With HSE06@PBE, we obtain for a (10-10)-oriented hexagonal CdTe surface (t_film = 8.1 Å) a calculated bandgap of 2.00 eV. Experimentally, CdTe (P63mc) has a band gap of 1.47 eV (film, UV-Vis absorption).
Calculations on fcc Pt with PBE+SOC yield a calculated bandgap of 0.00 eV. As measured, it has a band gap of 0 eV (a metal, no gap).
Calculations on a sheet of TiPtSe3Te (Cm) (1 layer) with rev-vdW-DF2 yield a calculated bandgap of 0.00 eV.
With HSE06@PBE, we obtain for the (11-20) surface of InGaAlN3 (P3m1) (8.2 Å film) a calculated bandgap of 1.88 eV.
Calculations on a (001)-oriented MoAl12 surface (Im-3) (t_film = 7.5 Å) with PBE yield a calculated bandgap of 0.00 eV.
With PBE+D3, we obtain for InGaAlAs3 (Imm2) a calculated bandgap of 0.48 eV.
With LDA, we obtain for a (100) film of MgPb (roughly 11 angstroms thick, using the ordered phase's crystallographic axes, outermost magnesium atoms replaced by indium) a calculated bandgap of 0.00 eV.
With SCAN, we obtain for a sheet of In2AlGaSe2Te2 a calculated bandgap of 0.68 eV.
With PBE+D3(BJ), we obtain for V2PAsS6 (Cm) a calculated bandgap of 0.00 eV.
Calculations on GaAlN2 (Pmc2_1) with PBEsol yield a calculated bandgap of 2.98 eV.
With HSE06@PBE, we obtain for a sheet of 2H-WTe2 (P63/mmc) (4 layers) a calculated bandgap of 1.27 eV. When WTe2 (1T' monolayer, Pmn21) is measured, the band gap is 0.06 eV (monolayer, film, doped, ARPES).
With HSE06@PBE, we obtain for a sheet of AgP2BiSe6 (R-3) (4 layers) a calculated bandgap of 2.03 eV. In experiments on bulk AgP2BiSe6 (R-3), the band gap is 1.4 eV (powder, 295 K, diffuse reflectance).